Calculated properties

Task: estimate the MS2 result for InBN₂ (P-4m2).
Answer: volume 9.9 Å³/atom

Q: What does PET-OMAD-S (machine-learned potential) give for SiC (P3m1)?
A: The volume is 10.3 Å³/atom.
In experiments on SiC (24-layer polytype, R3m), the volume is 10.37 Å³/atom (diffraction).

Q: What does PET-MAD-S 1.6 (machine-learned potential) give for Ag2CuSn (I-4m2) (remark: doubtful: it relaxed to a cell whose proportions differ from the given one's by over 8%)?
A: The volume is 17.3 Å³/atom.

Q: What does GGA-PBEsol give for zinc-blende cadmium monosulfide (+2.4% uniaxial deformation along [111])?
A: The volume is 25.0 Å³/atom.
As measured, unstrained CdS (F-43m) has a volume of 24.81 Å³/atom (diffraction).

Task: estimate the RPBE result for Ca3NSb (Pm-3m) (+1.6% uniaxial strain along [001]).
Answer: volume 24.1 Å³/atom
Measurements on unstrained Ca3NSb (Pm-3m) find a volume of 22.87 Å³/atom (diffraction).

Q: What does r²SCAN give for ordered Zr₀.₂₅Hf₀.₇₅C (Pmmm)?
A: The volume is 12.6 Å³/atom.

Task: estimate the GGA-PBEsol result for rock-salt SrTe (Fm-3m).
Answer: volume 36.2 Å³/atom

Q: What does MACE-MPA-0 (machine-learned potential) give for hexagonal tungsten mononitride (P-6m2)?
A: The volume is 9.8 Å³/atom.
Experiment gives it a volume of 10.23 Å³/atom (diffraction).

Task: estimate the GGA-PBE result for NiPdSi₄ (P4/mmm).
Answer: volume 14.9 Å³/atom

Task: estimate the GGA-PBE result for potassium auride oxide (Pm-3m).
Answer: volume 30.2 Å³/atom
Experimentally, K3AuO (Pm-3m) has a volume of 28.78 Å³/atom (diffraction).

Q: What does LDA give for hcp yttrium?
A: The volume is 29.8 Å³/atom.
In the lab, it shows a volume of 33.01 Å³/atom (diffraction).

Q: What does PET-OMAD-S (machine-learned potential) give for MgBNi₃ (Pm-3m)?
A: The volume is 11.1 Å³/atom.

Task: estimate the GGA-PBEsol result for B2 CdCa (Pm-3m).
Answer: volume 26.8 Å³/atom

Q: What does r²SCAN give for GaSrSiH (P3m1)?
A: The volume is 18.9 Å³/atom.
Measurements on GaSrSiH (P3m1) find a volume of 19.00 Å³/atom (diffraction).

Task: estimate the r²SCAN result for ZnBeSe₂ (R3m) (biaxially strained by +1% in the (0001) plane).
Answer: volume 20.2 Å³/atom

Q: What does PET-MAD-S 1.6 (machine-learned potential) give for ordered Si₀.₅Ge₀.₅ (Imm2)?
A: The volume is 22.6 Å³/atom.

Task: estimate the AM05 result for hexagonal zinc monosulfide (+1% uniaxial deformation along [0001]).
Answer: volume 19.5 Å³/atom
In the lab, unstrained ZnS (P63mc) shows a volume of 19.81 Å³/atom (diffraction).

Q: What does r²SCAN give for CrB-type scandium monosilicide?
A: The volume is 18.1 Å³/atom.

Task: estimate the GGA-PBE result for B1 sodium fluoride.
Answer: volume 13.1 Å³/atom
Measurements on it find a volume of 12.49 Å³/atom (341 K, diffraction).

Task: estimate the GGA-PBEsol result for tetragonal barium iron arsenide (I4/mmm) (remark: doubtful: a missing or small moment may come from starting with too little spin, or none).
Answer: volume 18.9 Å³/atom
Experimentally, it has a volume of 20.43 Å³/atom (293 K, diffraction).

Task: estimate the GGA-PBEsol result for Al₃NiCoRu (P4mm).
Answer: volume 12.1 Å³/atom

Task: estimate the GGA-PBE result for Nb₂WHfN₄ (P-6m2).
Answer: volume 10.9 Å³/atom

Q: What does GGA-PBE give for Zr2N2S (P-3m1) (+2% biaxial strain in the (0001) plane)?
A: The volume is 15.1 Å³/atom.
Experiment gives unstrained Zr2N2S (P-3m1) a volume of 14.43 Å³/atom (diffraction).

Q: What does LDA give for SnGa₃Ca₃Ge₂H₃ (R3)?
A: The volume is 17.2 Å³/atom.